Computed values

At the PET-OMAD-S (machine-learned potential) level, GeSi2N4 (Pm) (at 3 GPa) shows an atomic volume of 10.9 A^3/atom. At the PBE level, tetragonal B2Fe5Si (I4/mcm, no. 140) (-1.6% equibiaxial strain in (001)) shows an atomic volume of 9.6 A^3/atom. At the r2SCAN level, rock-salt germanium selenide (Fm-3m, no. 225) shows an atomic volume of 22.2 A^3/atom. In experiments on GeSe (Pnma), the volume is 22.91 Å³/atom (diffraction). At the PBEsol level, orthorhombic CN2NbZr2 (Immm, no. 71) shows an atomic volume of 11.6 A^3/atom. According to r2SCAN, monoclinic O8Ti3Zr (P2, no. 3) (pressure: 15 GPa) has an atomic volume of 9.6 A^3/atom. According to MACE-MPA-0 (machine-learned potential), orthorhombic BiNbO6Sr2 (Pmm2, no. 25) has an atomic volume of 17.5 A^3/atom. According to PBEsol, monoclinic P2TaV (C2, no. 5) (+1% equibiaxial strain in (001)) has an atomic volume of 14.6 A^3/atom. At the MEAM (force field) level, orthorhombic CoMnNi2 (Pmmm, no. 47) (-1.6% [100] uniaxial strain) shows an atomic volume of 11.2 A^3/atom. At the PBEsol level, rhombohedral GeSi4 (R3m, no. 160) shows an atomic volume of 20.5 A^3/atom. At the PBEsol level, ZrTa (Cmmm) shows an atomic volume of 19.4 A^3/atom. According to PBEsol, tetragonal Hf2O6Ti (I4/mmm, no. 139) has an atomic volume of 10.2 A^3/atom. At the r²SCAN+D3(BJ) level, trigonal GeHg2O5Sn (P3m1, no. 156) shows an atomic volume of 14.5 A^3/atom. According to SevenNet-0+D3(BJ) (machine-learned potential), orthorhombic AlB3N4 (Pmm2, no. 25) has an atomic volume of 10.3 A^3/atom. At the PBE level, monoclinic Ag2CuSn (Pm, no. 6) shows an atomic volume of 17.9 A^3/atom. At the PET-OMat-S+D3(BJ) (machine-learned potential) level, rhombohedral Al2Ga3Sb5 (R3m, no. 160) (pressure: 3 GPa) shows an atomic volume of 27.5 A^3/atom. According to PBEsol, Ti2MoCN2 (P-3m1) (+2.4% uniaxial strain along [1-100]) has an atomic volume of 9.8 A^3/atom.